Mo1 S3 Se3 W2 (#8), -0.75% isotropic strain within the (001) plane
functional: HSE06@PBE
theoretical bandgap: 1.32 eV

Ag3In4Sn (Pm)
functional: DFT-PBE
E_f: 0.03 eV per atom

Hg3 Na1 (#221)
functional: PET-OMAD-S (machine-learned potential)
remark: without LO-TO splitting
highest-frequency Γ mode without LO–TO splitting: 149 cm-1

In2Ga (Fmmm), Fmm2 order
functional: DFT-PBE
near-Fermi-level density of states (DOS, window half-width ≈ 0.4 eV): 0.426 states/eV per atom

Ga1 In1 Se1 Te1 (#187)
functional: PBE+D3(BJ)
softest optical mode frequency at q = 0 (negative if unstable): 18.17 cm-1

O4 Ti1 V1 (#113)
functional: DFT-r2SCAN
near-Fermi-level density of states (DOS, window half-width ≈ 0.4 eV): 0.351 states/eV per atom
spin polarization ratio near the Fermi energy: 99.51 %
highest spin moment of any atom: 0.805 μB

Al1 In1 Li2 Se4 (#82)
functional: PET-MAD-S 1.6 (machine-learned potential)
G_VRH: 17.60 GPa
Young's modulus (Voigt–Reuss–Hill average): 45.37 GPa
C11: 49.70 GPa
C12: 24.07 GPa
C13: 30.84 GPa
C33: 53.04 GPa

polar orthorhombic HfO2 (#29), +1% isotropic strain within the (001) plane
functional: DFT-PBEsol
remark: doubtful: the k-points may have missed a band edge, or a crossing of bands
conduction-band effective mass: 1.96 m₀

ordered AlAs0.5Sb0.5 (#160), (10-10) biaxial strain, ε_∥ = +2.4%, ε_⊥ = 0
functional: DFT-PBE
remark: without LO-TO splitting
highest-frequency Γ mode without LO–TO splitting: 322 cm-1

C1 Mo1 N3 Ta1 V2 (#156), +2.4% isotropic strain within the (0001) plane
functional: DFT-PBE
cell volume per atom: 10.1 A^3/atom

Ge1 N2 Zn1 (#160), under uniaxial strain of -2% in the [0001] direction
functional: DFT-PBE
cell volume per atom: 12.0 A^3/atom
measured: unstrained Ge1 N2 Zn1 (Pna21): volume = 11.40 Å³/atom (diffraction)

Cd1 Cl2 (#164)
functional: PET-MAD-S 1.6+D3(BJ) (machine-learned potential)
E_f: -1.42 eV per atom
measured: Cd1 Cl2 (trigonal, R-3m): formation enthalpy = -392 kJ/mol